Simulation summary

| Compound | Symmetry | System | Theory | Remark | Result | experiment |
|---|---|---|---|---|---|---|
| SrSc2O4 | Ama2 | +0.5% biaxial strain in the (010) plane | r2SCAN meta-GGA | without LO-TO splitting | highest Γ-point phonon frequency 733 cm-1 | - |
| Pb5Se4Te | C2/m | - | r²SCAN+rVV10 | doubtful: it includes the strain energy of another functional's geometry | formation energy from the elements -0.65 eV/atom | - |
| ScYN2 | P4/nmm | - | rSCAN | - | direction-averaged hole mass mh (harmonic mean) 0.371 m₀ | - |
| Na2Pt2P2SO7 | Cm | - | WC | - | volume per atom 15.4 A^3/atom | - |
| Sc4SeS3Cl4 | Fmm2 | - | rVV10 | - | B0 34 GPa | - |
| MnFeGa | I4mm | - | PET-OMat-S (machine-learned potential) | - | B0 109 GPa | - |
| WNi4Al3 | I4/mmm | - | HSE06 hybrid DFT | - | average DOS within approximately ±0.2 eV of the Fermi level 0.325 states/eV per atom | - |
| Hf3Al2B4 | R32 | - | PET-OMat-S (machine-learned potential) | - | B0 174 GPa | - |
| Ti2Au3 | C2/m | - | EAM (force field) | - | B0 130 GPa | - |
| Tl2ZnGeS4 | I-42m | - | r2SCAN meta-GGA | - | ρ_calc 5.834 g/cm^3; average distance from each atom to its closest neighbor 2.478 Å; a-axis lattice constant 7.842 Å; c-axis lattice parameter 6.248 Å; average distance from the Zn site to its 4 nearest neighbors 2.386 Å | - |
| In6GaAs3Sb4 | Cm | at 2 GPa | CHGNet 0.3.0 (machine-learned potential) | doubtful: it relaxed to a cell whose proportions differ from the given one's by over 8% | volume per atom 30.3 A^3/atom | - |
| NiPtF6 | R-3 | - | GGA-PBEsol | - | volume per atom 11.9 A^3/atom | volume 12.00 Å³/atom (diffraction) |